Computed values

Task: estimate the BEEF-vdW result for Ba$_{2}$Sr$_{2}$LiZn (Amm2) (on the lattice of Ba2Ca2LiZn).
Answer: electronic density of states near the Fermi level (within about 0.2 eV) 1.254 states/eV per atom

Task: estimate the SOGGA result for Ti3Cu4 (I4/mmm) (+1.5% uniaxial strain along [110], other dimensions held).
Answer: electronic density of states near the Fermi level (within about 0.2 eV) 0.546 states/eV per atom, spin polarization P close to the Fermi level 3.73 % and highest spin magnetic moment among all atomic sites 0.243 μ_B
In the lab, unstrained Ti3Cu4 (I4/mmm) shows an ordered moment of 0.17 μB (single crystal, for Ti, 5 K, single-crystal neutron diffraction).

Task: estimate the DFT (r2SCAN) result for L12 Pd$_{3}$Sn.
Answer: a-axis length 4.002 Å, ρ$_{calc}$ 11.35 g/cm^3, mean distance to the closest neighbouring atom 2.830 Å, smallest first-neighbour distance of tin 2.830 Å and d$_{max}$ from Sn to its first coordination shell 2.830 Å
Experimentally, it has a = 3.978 Å (ordered Cu3Au type).

Task: estimate the DFT (r2SCAN) result for ZrGa2-type TiAl$_{2}$ (+2.25% biaxial strain in the (100) plane).
Answer: V/N 16 Å^3/atom
In experiments on unstrained TiAl2 (Cmmm), the volume is 16.09 Å³/atom (diffraction).

Q: What does DFT (PBEsol) give for Ta$_{7}$Pd$_{6}$ (R$\bar{3}$m)?
A: The ΔH$_{f}$ is -0.2 eV per atom.

Task: estimate the r2SCAN+D3(BJ) result for CBrN (I4mm) (at 4 GPa).
Answer: V/N 20 Å^3/atom

Task: estimate the HLE16 result for Ba$_{2}$Ag$_{4}$Sn$_{2}$SeS$_{5}$Te$_{2}$ (P1).
Answer: computed E$_{g}$^dir 1.258 eV

Task: estimate the DFT (PBEsol) result for Pb2MgSe3 (Immm) (+1% biaxial strain in the (001) plane).
Answer: effective mass of electrons 0.18 m_0